DFT results

Calculations on K2PdC2 in #164 with vdW-DF-cx yield a lowest optical phonon at the zone centre (negative if imaginary) of 51.63 cm⁻¹.
Calculations on NiSn3P4 in I-42m with DFT-PBEsol yield a formation energy of -0.1 eV per atom.
With DFT-PBE, we obtain for zinc-blende SiGe in #216 a Poisson's ratio (Hill average) of 0.197, a Vickers hardness (empirical estimate) of 8.487 GPa, a longitudinal speed of sound in a polycrystal of 6.249 km/s, a transverse speed of sound in a polycrystal of 3.838 km/s and an elastic Debye temperature of 450.6 K.
With DFT-PBEsol, we obtain for LiBe2BO3F2 in #155 (remark: doubtful) a computed band gap of 6.2 eV.
With DFT-PBE, we obtain for ZrGe2N4 in #160 (remark: doubtful) a lattice constant c of 15.25 Å.
With DFT-PBE, we obtain for CdZn3O4 in Cm a hole mass (harmonic mean over directions) of 0.232 m_e.
Calculations on Pt2Ge in Pnma (on the lattice of Co2Ge) with DFT-PBE yield a density of states within about 0.4 eV of the Fermi level of 0.314 states/eV per atom.
With DFT (LDA), we obtain for HfTa2NbN4 in #156 (P3m1 order with 10% unlike pairs) (remark: doubtful: it includes the strain energy of another functional's geometry) a formation energy of -1.7 eV per atom.
As measured, FeCo2Ge (Fm-3m) has a saturation moment per atom of 1.39 μB (at 4.2 or 5 K). With DFT-PBE, we obtain for Heusler FeCo2Ge in Fm-3m a magnetic moment of 1.4 μB per atom.
In experiments on unstrained Ca2Ta2O7 (Fd-3m), the volume is 12.67 Å³/atom (diffraction). Calculations on Ca2Ta2O7 in Fd-3m (+1.5% biaxial strain in the (111) plane) with DFT-PBEsol yield a volume of 13 Å³ per atom.
With rev-vdW-DF2, we obtain for Ni2PAsSe6 in #8 (-3.6% biaxial strain in the (001) plane, other dimensions held) a computed band gap of 0.0 eV.
With HSE06@PBE, we obtain for YB3O6 in Ibam (-1.2% biaxial strain in the (100) plane) a computed band gap of 7.1 eV.
With PET-OMat-S (machine-learned potential), we obtain for Na3LiS4 in #156 (-2% biaxial strain in the (0001) plane) an energy relative to the unstrained cell of 4.327 meV/atom and a mean in-plane stress, positive in tension of -1.658 GPa.
With PBE+D3(BJ), we obtain for rock-salt RbBr a hole mass (harmonic mean over directions) of 1.405 m_e.
Calculations on Sn2Te3S in #8 with rev-vdW-DF2 yield a formation energy of -0.2 eV per atom.
Calculations on Rb4Si2GeCS2 in #8 (+1.6% uniaxial strain along [100]) with PBEsol+D3(BJ) yield a volume of 26 Å³ per atom.